Computed values

With GGA-PBEsol, we obtain for monoclinic Fr2Na3Br2Cl3 (space group Cm) an average electron effective mass of 0.34 m_e.
With r2SCANh, we obtain for trigonal Cs4Sn3PbSb4 (space group P3m1) (under biaxial strain of -2.4% in the (10-10) plane, other dimensions fixed) a computed band-gap energy of 0.56 eV.
With GGA-PBEsol, we obtain for rock-salt mercury sulfide (space group Fm-3m) a volume of 20.4 A^3/atom. Measurements on HgS (F-43m) find a volume of 25.05 Å³/atom (diffraction).
With LDA, we obtain for Mg6TeS5 (space group Cm) (remark: doubtful: it includes the strain energy of another functional's geometry) a ΔH_f of -1.28 eV per atom.
Calculations on half-Heusler TiIrAs (space group F-43m) with GGA-PBEsol (remark: doubtful) yield an average electron effective mass of 0.25 m_e.
Calculations on monoclinic GeSSe (space group P21/c) with rVV10 yield a ΔH_f of -0.30 eV per atom.
Calculations on monoclinic ordered Mg0.5Zn0.5SiAs2 (space group Pc) with GGA-PBEsol yield a v_L (polycrystal) of 5.207 km/s, a polycrystalline transverse sound velocity of 2.831 km/s and a Debye temperature derived from elastic moduli of 333.8 K.
With r2SCAN+SOC, we obtain for orthorhombic TaMo (space group Imma) an electronic density of states near the Fermi level (within about 0.2 eV) of 0.557 states/eV per atom and a mean Fermi speed of 6.112 10⁵ m/s.
With HSE, we obtain for MoAl4 (space group I4/m) (on the lattice of CoAl4) an electronic density of states near the Fermi level (within about 0.2 eV) of 0.479 states/eV per atom.
With LDA, we obtain for MgSeO4 (space group I-4) (remark: doubtful) an orientationally averaged effective hole mass (harmonic average) of 8.295 m_e.
Calculations on Zn2P2Se5S (space group P1) with rVV10 yield a G_Hill of 14.88 GPa, an E_VRH of 38.70 GPa, a maximum zone-centre vibrational frequency of the computational cell of 501.2 cm⁻¹, a ZnPS3–ZnPSe3 mixing energy (R-3 endmembers as reference) of 2.523 meV/atom and a ν_H of 0.300.
Calculations on Tl2HSeBr (space group P21/m) (+2.4% biaxial strain in the (001) plane) with r²SCAN yield a strain energy per atom of 1.759 meV/atom and an average in-plane normal stress (+ tensile, − compressive) of 0.395 GPa.
With HISS, we obtain for tetragonal HfCuZn6 (space group P4/mmm) (remark: without LO-TO splitting) a highest-frequency Γ mode without LO–TO splitting of 204 cm⁻¹.
Calculations on trigonal NbTiMo4 (space group P3m1) with HSE yield a volume of 15.7 A^3/atom.
With vdW-DF-C09, we obtain for Pt2Mo-type MoNi2 an electronic density of states near the Fermi level (within about 0.2 eV) of 0.720 states/eV per atom and a mean Fermi speed of 3.818 10⁵ m/s.
With GGA-PBEsol, we obtain for hexagonal RbBeP (space group P63/mmc) (remark: doubtful) an average ε_∞ of 6.848, an orientation-averaged phonon thermal conductivity at 300 K of 12.30 W/(m·K), a lattice thermal conductivity perpendicular to the c axis at 300 K of 16.35 W/(m·K), a κ_L,c(300 K) of 4.209 W/(m·K), an average lattice thermal conductivity of the isotopically pure crystal at 300 K of 12.34 W/(m·K) and a mean long-wavelength refractive index of 2.617.
Calculations on rhombohedral Ru2Pt3 (space group R-3m) with PET-OMat-S (machine-learned potential) yield a volume of 14.9 A^3/atom.
With r²SCAN, we obtain for tetragonal KNaCdTe2 (space group I-4m2) a volume of 34.1 A^3/atom.
Calculations on cubic BaCoIn3 (space group Pm-3m) with SOGGA yield a lowest ω_opt(Γ) (< 0 if imaginary) of 69.23 cm⁻¹.
Calculations on orthorhombic TiNi2 (space group Cmcm) ([010] axis strained uniaxially by +1%) with MEAM (force field) (remark: doubtful: it relaxed to a cell whose proportions differ from the given one's by over 8%) yield a volume of 12.9 A^3/atom.
Calculations on rhombohedral BaNiBr6 (space group R-3m) with LDA yield a volume of 25.9 A^3/atom.
Calculations on monoclinic CaSF6 (space group C2) with GGA-PBEsol yield a ΔH_f of -2.43 eV per atom.
Calculations on omega-Nb (space group P6/mmm) (+3% uniaxial strain along [1-100]) with GFN1-xTB (tight binding) yield a lowest ω_opt(Γ) (< 0 if imaginary) of -117.2 cm⁻¹.
With GGA-PBEsol, we obtain for cubic NaBaHgSb (space group F-43m) (remark: doubtful: two programs disagree under PBEsol; without LO-TO splitting) a highest-frequency Γ mode without LO–TO splitting of 124 cm⁻¹.